First-principles data

* GaN (gallium nitride), ultrathin sheet: PBE average nearest-neighbor distance ⟨d_NN⟩ 1.857 Å, vertical height h between the lowest and highest atoms 0.000 Å, length of lattice vector a 3.216 Å, ⟨d_NN⟩ (Ga site, 3-fold coordination) 1.857 Å
* Si4GeC2Sn [Pm], Pm order with 57% unlike pairs: PBE cell volume per atom 17 A^3/atom
* cubic Co₂FeCd [Fm-3m]: SevenNet-0 (machine-learned potential) (remark: without LO-TO splitting) ω_max(Γ) 205 cm-1
* cubic BaCl₂ (barium chloride) [Fm-3m], on the lattice of SrCl2: PBEsol average nearest-neighbor distance ⟨d_NN⟩ 2.995 Å, ⟨d_NN⟩ (Ba site, 8-fold coordination) 2.995 Å
* orthorhombic ZrNb₇N₈ [Pmmm]: PET-OMAD-S (machine-learned potential) cell volume per atom 11 A^3/atom
* cubic ordered Al₀.₇₅In₀.₂₅P [P-43m], +0.5% biaxial strain in the (001) plane: B3LYP calculated bandgap 3.1 eV
* w-BN [P63mc]: PET-MAD-S 1.6 (machine-learned potential) (remark: doubtful: it includes the strain energy of another functional's geometry) total energy with respect to the P63/mmc structure 65.70 meV atom⁻¹
* triclinic CuWO₄ (copper tungstate) [P-1], -1% uniaxial strain along [010]: MACE-MPA-0 (machine-learned potential) E(ε) − E(0) 0.496 meV atom⁻¹, σ_uniaxial (tensile > 0) -1.330 GPa
* cubic perovskite rubidium lead bromide, on the lattice of CsPbBr3: PBEsol Voigt-Reuss-Hill Poisson ratio ν_VRH 0.331
* MgIr6Ga6 [P6/mmm]: PBE (remark: doubtful: it includes the strain energy of another functional's geometry) formation energy -0.3 eV per atom
* rhombohedral Hf₃Zr₂C₂N₃ [R3m], -1.6% biaxial strain in the (0001) plane: PW91 cell volume per atom 12 A^3/atom
* tetragonal Pt₃Ni₃GeSi₂ [I-4m2], +1.5% biaxial strain in the (001) plane: r2SCAN calculated bandgap 0.0 eV
* chalcopyrite MgSnAs₂: WC calculated smallest direct gap 0.413 eV
* Al3B5N8 [P3m1]: r²SCAN+D3(BJ) cell volume per atom 10 A^3/atom
* GdCo5 [P6/mmm], -3% uniaxial strain along [0001]: PBE cell volume per atom 14 A^3/atom; vs experiment: unstrained GdCo5 (P6/mmm): volume 14.12 Å³/atom (diffraction)
* cubic SrMgGe [F-43m]: SevenNet-l3i5 (machine-learned potential) longitudinal acoustic velocity (polycrystalline average) 4.110 km/s, transverse acoustic velocity v_T in polycrystalline form 2.048 km/s, θ_D^el 221.6 K